crystal; symmetry; functional; calculated energy band gap [eV]; observed
NiAlTaO6; P-31m; r2SCAN+U; 1.63; -
Ga3S4; #12; r2SCAN+rVV10; 1.96; -
chalcopyrite zinc germanium arsenide; #122; HSEsol; 1.10; band gap = 1.15 eV
InZr2TiN5; #63; DFT-r2SCAN; 0.56; -
BN (boron nitride); #194; DFT-HSE06; 5.62; band gap = 6.4 eV (hexagonal, approximate)
AgRuPO5; #139; r2SCAN+rVV10; 1.61; -
Y2Mg3As2P2; Pm; DFT-HSE06; 1.32; -
ZnPtO2; #166; DFT-r2SCAN; 0.00; -